Formula; Symmetry; Case; expt.; Method; Remark; Result
spinel CdAl2S4; -; temperature: 300, mass of: Cd, mass: 24.3; -; Boltzmann equation in r2SCAN, with Cd's mass set to 24.3; -; "mean lattice thermal conductivity at 300 K by the Boltzmann equation in r2SCAN, with one element's mass changed 9.15 W/(m K); lattice thermal conductivity in its best direction at 300 K by the Boltzmann equation in r2SCAN, with one element's mass changed 9.15 W/(m K); lattice thermal conductivity in its worst direction at 300 K by the Boltzmann equation in r2SCAN, with one element's mass changed 9.15 W/(m K); ratio of the best direction's lattice thermal conductivity to the worst's at 300 K by the Boltzmann equation in r2SCAN, with one element's mass changed 1.00; mean lattice thermal conductivity with one isotope of each element at 300 K by the Boltzmann equation in r2SCAN, with one element's mass changed 9.19 W/(m K); mean width of the phonons, as a share of their frequency, at 300 K by the Boltzmann equation in r2SCAN, with one element's mass changed 1.60 %"
Pb3Tb14Se24; C2, #5; -; -; r2SCAN+rVV10; -; "lowest optical vibration at Γ 31 cm⁻¹; top vibration frequency 209 cm⁻¹"
In3Se2S2; C2/m; -; -; r2SCAN meta-GGA; -; magnetic moment 0.00 μB per atom
Hf2GaC; P63/mmc; -; -; linear response in PBEsol; -; electron-phonon coupling λ 0.25
Fe6Ni5Rh; Cmmm, #65; -; -; r2SCAN meta-GGA; -; bulk modulus 195 GPa
BeGeP2; I-42d; -; -; HSE06 with spin-orbit coupling where it matters, at 300 K; -; density-of-states mass of the electrons in HSE06 0.64 mₑ
In3GaAs4; P-43m, #215; -; -; Meep, on r2SCAN; -; "wire-grid extinction ratio at 193 nm 16.9 dB; wire-grid transmittance at 193 nm 35 %"
ZrPd2Cu; I4/mmm, #139; -; -; r2SCAN meta-GGA; -; "shear modulus 63 GPa; Young's modulus 169 GPa"
B4 ZnO; -; -; thermal conductivity 60 W/(m K) (wurtzite, 300 K); Boltzmann equation in r2SCAN; -; "share of the lattice thermal conductivity that is tunnelling between modes at 300 K by the Boltzmann equation in r2SCAN 0.19 %; ratio of the best direction's lattice thermal conductivity to the worst's at 300 K by the Boltzmann equation in r2SCAN 1.14; lattice thermal conductivity in its worst direction at 300 K by the Boltzmann equation in r2SCAN 46.57 W/(m K); mean width of the phonons, as a share of their frequency, at 300 K by the Boltzmann equation in r2SCAN 0.77 %; mean lattice thermal conductivity in r2SCAN at 300 K 48.8 W/(m K)"
orthorhombic perovskite NdGaO3; -; -; -; PBEsol, with the gap widened to HSE06's; 4f levels left out; "electronic permittivity with the gap widened to HSE06's 4.3; static permittivity with the gap widened to HSE06's 23.5"
NdThCo4; R3m, #160; double counting: fixed, bands: r2scan, kelvin: 600, wavelength: 5000; -; r2SCAN+DMFT at 600 K with a fixed double counting, paramagnetic, from the conductivity under 0.5 eV; -; plasma energy of the conductivity under 0.5 eV by DMFT 4.13 eV
Ti3MoB4; Pm; -; -; G₀W₀@r2SCAN; -; "lifetime of electrons at 2 eV by G0W0 8.7 fs; inelastic mean free path of electrons at 2 eV by G0W0 2.9 nm; inelastic mean free path of electrons at 5 eV by G0W0 0.5 nm; lifetime of holes at 2 eV by G0W0 7.0 fs; inelastic mean free path of holes at 2 eV by G0W0 1.32 nm"
LiCd2InTe4; I-42m; -; -; strained cells' levels (r2SCAN, without spin-orbit coupling); -; holes' deformation potential 1.2 eV
Tm4Mn4Sn7; I4/mmm; -; -; r2SCAN meta-GGA; -; formation energy -0.49 eV per atom
Sc2SbS; R-3m, #166; -; -; r2SCAN meta-GGA; -; volume 21.3 Å³ per atom
BaZrO3; I4/mcm, #140; -; -; r2SCAN meta-GGA; -; magnetic moment 0.00 μB per atom
Ti8Al; I4/mmm, #139; -; -; r2SCAN meta-GGA; -; formation energy -0.08 eV per atom
PdSn2; I41/acd, #142; -; volume 21.37 Å³/atom (diffraction); r2SCAN+rVV10; -; volume 21.5 Å³ per atom
Mg4Te3Se; P-4m2, #115; temperature: 300, mass of: Mg, mass: 112.4; -; Boltzmann equation in r2SCAN+rVV10, with Mg's mass set to 112.4; -; "mean lattice thermal conductivity at 300 K by the Boltzmann equation in r2SCAN, with one element's mass changed 6.38 W/(m K); lattice thermal conductivity in its best direction at 300 K by the Boltzmann equation in r2SCAN, with one element's mass changed 6.69 W/(m K); lattice thermal conductivity in its worst direction at 300 K by the Boltzmann equation in r2SCAN, with one element's mass changed 5.74 W/(m K); ratio of the best direction's lattice thermal conductivity to the worst's at 300 K by the Boltzmann equation in r2SCAN, with one element's mass changed 1.17; mean lattice thermal conductivity with one isotope of each element at 300 K by the Boltzmann equation in r2SCAN, with one element's mass changed 6.60 W/(m K); mean width of the phonons, as a share of their frequency, at 300 K by the Boltzmann equation in r2SCAN, with one element's mass changed 1.30 %"
LaBiO4; C2/c, #15; -; -; HSE06 hybrid DFT; -; volume 14.7 Å³ per atom
CdZnSi2P4; I-42m; -; -; HSE06 hybrid DFT; -; theoretical band gap 1.37 eV
Ag2TeI4; C2/m, #12; -; -; HSE06 hybrid DFT; -; theoretical band gap 1.40 eV
WF6; Pnma, #62; -; -; r2SCAN+rVV10; -; magnetic moment 0.00 μB per atom
La4Te7; P-42m, #111; -; -; r2SCAN+rVV10; -; "density 6.50 g/cm³; energy above competing phases 14 meV/atom"